Simulation summary

We ran DFT (PBEsol) on Cu2PtAl3 (space group P4/mmm) and found that its volume is 13.5 Å³/atom.

When sulvanite-type copper vanadium selenide (started as Cmm2) is calculated with MACE-MPA-0 (machine-learned potential), the volume is 22.5 Å³/atom.

When intermetallic Ir2NiCu2Al5 (space group Cm, no. 8) is calculated with DFT (PBEsol), the volume is 14.1 Å³/atom.

We ran hybrid DFT (HSE06) on SrCa5Se6 (strontium calcium selenide) (space group C2/m, no. 12) and found that its volume is 27.0 Å³/atom.

When TaNbWMo (space group Cmmm) is calculated with DFT (r2SCAN), the volume is 16.8 Å³/atom.

We ran DFT (r2SCAN) on CuSiP2 (space group I-42d, no. 122) (-1.2% uniaxial strain along [100]) and found that its volume is 17.7 Å³/atom.

When Co4PtNi3 (space group C2/m) (-1.5% biaxial strain in the (100) plane) is calculated with DFT (PBEsol), the volume is 10.9 Å³/atom.

When Sr3SnH2 (space group Cmcm) is calculated with DFT (PBEsol), the volume is 26.1 Å³/atom.

We ran hybrid DFT (HSE06) on Ba3V2O8 (space group R-3m) (+2% biaxial strain in the (0001) plane) and found that its volume is 16.3 Å³/atom. Experimentally, unstrained Ba3V2O8 (R-3m) has a volume of 15.79 Å³/atom (diffraction).

When ordered Hg0.5Cd0.5Se0.5Te0.5 (space group P3m1, no. 156) (+2.4% uniaxial strain along [1-100]) is calculated with SOGGA, the volume is 31.3 Å³/atom.

When KTO (space group Pm-3m, no. 221) is calculated with DFT (LDA), the volume is 12.3 Å³/atom. Experimentally, it has a volume of 12.69 Å³/atom (298 K, diffraction).

We ran DFT (r2SCAN) on Ba2Ag2HfS5 (barium silver hafnium sulfide) (space group C2/m, no. 12) and found that its volume is 24.0 Å³/atom.

When PbGe2Se2Te (space group P3m1, no. 156) is calculated with MACE-MPA-0 (machine-learned potential), the volume is 27.1 Å³/atom.

When AgCuCl6 (silver copper chloride) (space group R-3, no. 148) is calculated with DFT (PBEsol), the volume is 21.8 Å³/atom.

When intermetallic ScIrCo2 (space group P4/mmm, no. 123) is calculated with DFT (r2SCAN) (remark: doubtful: a missing or small moment may come from starting with too little spin, or none), the volume is 13.1 Å³/atom.

When In3Al2N4Sb (space group R3m, no. 160) is calculated with DFT (r2SCAN), the volume is 16.6 Å³/atom.

We ran vdW-DF2 on TeF6 (space group Im-3m) (at 6 GPa) and found that its volume is 15.1 Å³/atom.

When ordered Cd0.4Zn0.6Se0.6Te0.4 (space group R3m, no. 160) is calculated with SOGGA, the volume is 26.6 Å³/atom.

When Ag2HgSiS4 (space group Pmn21, no. 31) (-4.5% biaxial strain in the (001) plane) is calculated with DFT (r2SCAN), the volume is 21.3 Å³/atom.

When Sn2Te (tin telluride) (space group P63/mmc, no. 194) is calculated with DFT (r2SCAN), the volume is 30.1 Å³/atom.

We ran r²SCAN+D3(BJ) on W4S3Se5 (space group Pm) (-1.6% biaxial strain in the (001) plane) and found that its volume is 19.0 Å³/atom.

When ST12 germanium (+1% biaxial strain in the (001) plane) is calculated with GFN1-xTB (tight binding), the volume is 22.6 Å³/atom. As measured, unstrained Ge (P43212) has a volume of 20.45 Å³/atom (diffraction).

We ran DFT (r2SCAN) on Cd2Hg3ZnS6 (cadmium mercury zinc sulfide) (space group Cm, no. 8) (at 4 GPa) and found that its volume is 23.4 Å³/atom.

When H4CuO2Cl2 (space group Pmna) (at 2.5 GPa) is calculated with r²SCAN+D3(BJ), the volume is 10.9 Å³/atom. Experiment gives H4CuO2Cl2 (Pmna) at ambient pressure a volume of 12.57 Å³/atom (diffraction).

We ran DFT (PBEsol) on Sc6BC (space group P2/m, no. 10) (+0.8% biaxial strain in the (001) plane) and found that its volume is 20.0 Å³/atom.

When Zr2PdSi2 (space group Immm) (+3% uniaxial strain along [010]) is calculated with MS1, the volume is 17.1 Å³/atom.

When IrIn2BiO8 (iridium indium bismuth oxide) (space group Cmmm, no. 65) is calculated with DFT (PBEsol), the volume is 12.8 Å³/atom.

When intermetallic Hf2PdZn (space group Fm-3m, no. 225) is calculated with PET-MAD-S 1.6 (machine-learned potential), the volume is 17.8 Å³/atom.

We ran DFT (r2SCAN) on intermetallic Zr2FeAl3 (space group P63/mmc, no. 194) (remark: not the ground state; doubtful) and found that its volume is 16.9 Å³/atom.

When intermetallic WTiPt2 (space group Cmmm, no. 65) is calculated with EAM (force field), the volume is 16.4 Å³/atom.

When Mn2CSb (space group P63/mmc, no. 194) is calculated with DFT (PBEsol), the volume is 12.6 Å³/atom.

We ran DFT (r2SCAN) on intermetallic La2Pt3Hg3 (space group Amm2, no. 38) and found that its volume is 23.1 Å³/atom.